First-principles data

According to GGA-PBEsol, LaRh2B2O (#139) (+1.5% shear strain between [110] and [001]) has a D(E) averaged from about 0.2 eV below to about 0.2 eV above E_F of 0.358 states/eV per atom, an E(ε) − E(0) of 0.817 meV per atom and a shear stress of 1.399 GPa.
At the r²SCAN level, K5CuSb2 (#166) shows a minimum optical phonon frequency ω_min at the Γ point (imaginary modes negative) of 37.55 1/cm, a lattice thermal conductivity (κ_xx + κ_yy + κ_zz)/3 at room temperature of 0.488 W/m-K, a κ_ph(300 K) perpendicular to the c axis of 0.478 W/m-K, a c-axis κ_lat at room temperature of 0.509 W/m-K and an orientation-averaged phonon thermal conductivity at room temperature for isotopically pure material of 0.489 W/m-K.
According to rMS-RPBEl, HfSn3O8 (#115) (-0.5% uniaxial strain along [001]) has a computed lowest direct bandgap of 2.618 eV.
At the BEEF-vdW level, TiMo3S6Te2 (#156) shows a ΔE_f of -0.77 eV per atom.
At the GGA-PBEsol level, SrCuZnGa (#160) shows a bulk modulus of 54 GPa.
At the r²SCAN level, WMoRh2 (#139) shows an e-ph resistivity at room temperature (I ∥ ab) of 7.113 uOhm cm, a ρ_ph(300 K) along c of 6.732 uOhm cm, a λ_ep of 0.336 and an electron mean free path λ (300 K) of 13.48 nm.
At the DSH+SOC level, Cd4Hg2Se2TeS3 (C2) shows a computed lowest direct bandgap of 1.199 eV.
At the GGA-PBEsol level, Cr5Pb (#65) (on the lattice of V5Pb) (remark: doubtful; without LO-TO splitting) shows a maximum zone-center phonon frequency (no LO-TO splitting) of 281 1/cm.
At the HSE level, YCu3As2 (#164) shows a minimum optical phonon frequency ω_min at the Γ point (imaginary modes negative) of 79.86 1/cm.
At the HSE level, Zr2Bi (#139) (on the lattice of Ti2Bi) shows a D(E) averaged from about 0.2 eV below to about 0.2 eV above E_F of 0.656 states/eV per atom.
According to r²SCAN, NaAu2AlF6 (#148) (on the lattice of NaAg2AlF6) has a mean distance to the closest neighbouring atom of 1.970 Å and an avg. NN distance at the Au site (3 neighbors) of 2.393 Å.
At the PET-OMat-S (machine-learned potential) level, half-Heusler VCoGe shows a volume of 14.0 Å3/atom.
At the PBEsol0 level, Al3InN4 (P-43m) (remark: doubtful: it includes the strain energy of another functional's geometry) shows a mixing enthalpy with respect to F-43m AlN and F-43m InN of 52.13 meV per atom.
At the HSEsol level, hexagonal cadmium selenide (+1% biaxial strain in the (10-10) plane) shows a volume of 28.2 Å3/atom. As measured, unstrained CdSe (P63mc) has a volume of 28.05 Å³/atom (diffraction).
According to DFT-LDA, SnPbGe10 (#8) has a D(E) averaged from about 0.4 eV below to about 0.4 eV above E_F of 0.108 states/eV per atom.
According to r2SCAN+D4, Cs4Si2As3P (Cm) has a direction-averaged optical dielectric constant of 5.402 and a direction-averaged n(0) of 2.324.
At the PET-OMat-S (machine-learned potential) level, La2GaZn2Ge (#187) shows a C44 of 42.00 GPa, a Voigt-Reuss-Hill Poisson ratio ν_VRH of 0.272, a polycrystalline longitudinal elastic wave velocity v_l of 4.064 km s⁻¹, a v_t (polycrystal) of 2.276 km s⁻¹ and a Debye temperature from elastic constants of 262.3 K.
At the GGA-PBEsol level, GeS2 (germanium disulfide) (#43) (+1.6% uniaxial strain along [010]) shows a longest center-to-vertex distance in the S coordination polyhedron of 2.243 Å and a ⟨ε_⊥⟩ of -0.143 %.
According to DFT-LDA, Na8SeO3 (#221) has an average electron effective mass of 0.27 m_e.
At the r²SCAN level, LuMo5 (P4/mmm) (-0.5% uniaxial strain along [100]) shows a unit-cell parameter c of 10.08 Å, a calculated density of 10.71 g cm⁻³, a mean distance to the closest neighbouring atom of 2.745 Å, a shortest Mo–X distance (X in the first shell) of 2.682 Å, a longest center-to-vertex distance in the Mo coordination polyhedron of 3.184 Å and a ⟨ε_⊥⟩ of 0.140 %.
At the PET-OMat-S (machine-learned potential) level, VTi2SiC4 (#156) (-0.5% uniaxial strain along [11-20]) shows an E(ε) − E(0) of 0.183 meV per atom and a stress along the uniaxial loading direction (positive for tension) of -1.015 GPa.
According to BEEF-vdW, Sc2N (#141) has a volume of 16.1 Å3/atom.
According to optB88-vdW, HfPtSSe3 (#156) (+4.5% biaxial strain in the (0001) plane) has an E(ε) − E(0) of 42.13 meV per atom and an average in-plane normal stress (+ tensile, − compressive) of 6.181 GPa.
At the SevenNet-l3i5 (machine-learned potential) level, Na2YSbO4 (#10) shows a volume of 14.4 Å3/atom.
At the GGA-PBEsol level, zinc blende gallium nitride (#216) (at 6 GPa) (remark: without LO-TO splitting) shows a maximum zone-center phonon frequency (no LO-TO splitting) of 558 1/cm. In the lab, GaN (F-43m) at ambient pressure shows a highest zone-centre phonon of 552 cm⁻¹.
According to HSEsol, Rh2CuSn (#225) (on the lattice of Rh2CuGe) has a computed VBM–CBM gap of 0.00 eV.
According to PET-OMAD-S (machine-learned potential), Ca2Ti2SnSiO10 (#5) (+1.5% biaxial strain in the (010) plane) has an E(ε) − E(0) of 3.027 meV per atom and an average in-plane normal stress (+ tensile, − compressive) of 2.586 GPa.
According to r²SCAN, Al2Sn2Se3S (Fmm2) has a calculated density of 4.514 g cm⁻³, a mean distance to the closest neighbouring atom of 2.511 Å, a lattice constant a of 6.205 Å, a b-axis length of 11.17 Å, a unit-cell parameter c of 11.89 Å and an average nearest-neighbor distance around S (CN = 2) of 2.271 Å.
According to CHGNet 0.3.0 (machine-learned potential), TaNb2Cr2Mo (#65) (-2.4% biaxial strain in the (010) plane) (remark: without LO-TO splitting) has a maximum zone-center phonon frequency (no LO-TO splitting) of 264 1/cm.
According to HSE, L10 iron platinum has a D(E) averaged from about 0.2 eV below to about 0.2 eV above E_F of 0.422 states/eV per atom, a spin polarization around the Fermi energy of -47.62 % and a max. atomic spin moment m_s of 3.533 μ_B. Experimentally, FePt (P4/mmm) has an ordered moment of 2.8 μB (for Fe, by neutron diffraction, on a bulk sample).
According to r2SCAN50, RbKSeS (#156) (on the lattice of CsKSeS) has a computed lowest direct bandgap of 4.656 eV.
At the TASK level, Be4SO3 (Cm) shows a direction-averaged hole mass m_h (harmonic mean) of 0.475 m_e.